First-principles data

formula, space group, system, lab value, functional, remark, result
Ti4ZrRh, P4/mmm, -, -, TM, -, "near-Fermi-level density of states (DOS, window half-width ≈ 0.2 eV) 0.967 states/eV per atom"
tetragonal SiS2, -, "[110], [001] shear strain component = +2.25%", -, r2SCAN, -, mean distance to the closest neighbouring atom 2.136 Å; minimum first-shell coordination distance d_min of S 2.134 Å; maximum distance from S to its first-shell neighbors 2.142 Å
MoAs2, P-6m2, -, -, PBEsol, without LO-TO splitting, ω_max(Γ) 317 cm^-1
MgYIr2Ge2, P-3m1, -, -, SevenNet-0 (machine-learned potential), -, compression modulus 129 GPa
Cd2ZnSSe2, Imm2, -, -, r2SCAN, -, average volume per atom 25.4 A^3/atom
AgAl7, P2/m, -, -, MACE-MPA-0 (machine-learned potential), -, compression modulus 82 GPa
V2NbSb, Ama2, -, -, PBEsol, -, compression modulus 186 GPa
Hf2CGe, R3m, -, -, LDA, -, average volume per atom 15.2 A^3/atom
ReO3-type AlF3, -, -, AlF3 (R-3c): volume = 10.92 Å³/atom (diffraction), PBEsol, -, average volume per atom 11.8 A^3/atom
LaAsO4, I41/a, -, "LaAsO4 (P21/c): formation enthalpy = -1556.9 kJ/mol, or -2.6894 eV/atom (298 K)", WC, -, formation enthalpy -2.31 eV/atom
GaB3As2PSb, Cm, -, -, PET-OMat-S (machine-learned potential), -, isotropic shear modulus μ (Hill approximation) 70.80 GPa; aggregate Young's modulus Y (VRH) 172.6 GPa; Poisson's ratio ν_H in the Hill approximation 0.219; Vickers hardness predicted by an empirical model 10.69 GPa; longitudinal sound velocity v_l (polycrystalline) 6.256 km s⁻¹; transverse wave speed c_T in a polycrystalline solid 3.754 km s⁻¹
LaSc2Zn, P4/mmm, -, -, HSE06, doubtful, avg. Fermi velocity v_F 3.589 10⁵ m/s
MnCoRuSn, Pmmm, -, -, MACE-MPA-0 (machine-learned potential), -, formation enthalpy -0.03 eV/atom
Ni2AgCuIn2, P3m1, -2% biaxial strain in the (11-20) plane, -, r2SCAN, -, average volume per atom 14.8 A^3/atom
Cd2ZnSeTe2, I-4m2, -, -, HSE06, -, lowest optical phonon frequency at Γ (imaginary shown as negative) 43.26 cm^-1
Na2BaP2, I4/mmm, -, -, revTPSS, -, average volume per atom 24.8 A^3/atom
3C-AlN, -, uniaxial strain ∥ [111]: -0.75%, -, SOGGA, -, strain energy E_s 0.794 meV/atom; tension-positive uniaxial stress -3.111 GPa
ordered AlP0.5As0.5, R-3m, at the lattice parameters of Ga2PAs, -, r2SCAN, -, mean distance to the closest neighbouring atom 2.366 Å; average nearest-neighbor distance at the 4-coordinate Al site 2.445 Å
LiAlS2, P63/mmc, -, -, r²SCAN+D4, -, harmonic average of the effective mass of holes over crystal directions 0.842 mₑ
Cu4P, I4/m, -, -, HSE06, -, lowest optical phonon frequency at Γ (imaginary shown as negative) -84.45 cm^-1
Pt2InSn, P4/mmm, -, -, LAK, -, average volume per atom 19.1 A^3/atom
TaNbAsP, Pc, +1.5% isotropic strain within the (010) plane, -, SevenNet-l3i5 (machine-learned potential), -, average volume per atom 17.2 A^3/atom
CuAlSSe, I212121, -, -, WC, -, average volume per atom 20.1 A^3/atom
Mn3Ga2Al, Cmmm, -, -, LDA, -, "near-Fermi-level density of states (DOS, window half-width ≈ 0.2 eV) 0.549 states/eV per atom; spin polarisation near the Fermi level -29.63 %; largest single-site spin moment (m_max) 2.385 μ_B"
Sn2Si3C4Ge, P3m1, +1% uniaxial strain along [11-20], -, PET-MAD-S 1.6 (machine-learned potential), -, average volume per atom 14.6 A^3/atom
WTiN, C2/m, -, -, SevenNet-0 (machine-learned potential), doubtful: the cell is unstable against strain in DFT, isotropic shear modulus μ (Hill approximation) 83.75 GPa; aggregate Young's modulus Y (VRH) 228.8 GPa; Poisson's ratio ν_H in the Hill approximation 0.366; longitudinal sound velocity v_l (polycrystalline) 5.962 km s⁻¹; transverse wave speed c_T in a polycrystalline solid 2.741 km s⁻¹; Debye temperature from elastic constants 399.4 K
Ti2TaPb, P4/mmm, -, -, LDA, -, formation enthalpy -0.13 eV/atom
SrMgAu2In2, P-3m1, -, -, PBEsol, -, lowest optical phonon frequency at Γ (imaginary shown as negative) 44.79 cm^-1
Si3C2, Cm, +1.6% isotropic strain within the (001) plane, -, r2SCAN, -, "near-Fermi-level density of states (DOS, window half-width ≈ 0.2 eV) 0.140 states/eV per atom; strain energy E_s 5.351 meV/atom; average in-plane normal stress (+ tensile, − compressive) 4.410 GPa"
Ba2Zn2BiSbF2, P4mm, -, -, vdW-DF-cx, doubtful, lowest optical phonon frequency at Γ (imaginary shown as negative) 39.83 cm^-1
Ni3PdIn4, Im-3m, -, -, HSE12, -, theoretical energy band gap 0.00 eV
MgAl2Se4, I-42m, -, -, QSGW, -, theoretical energy band gap 4.06 eV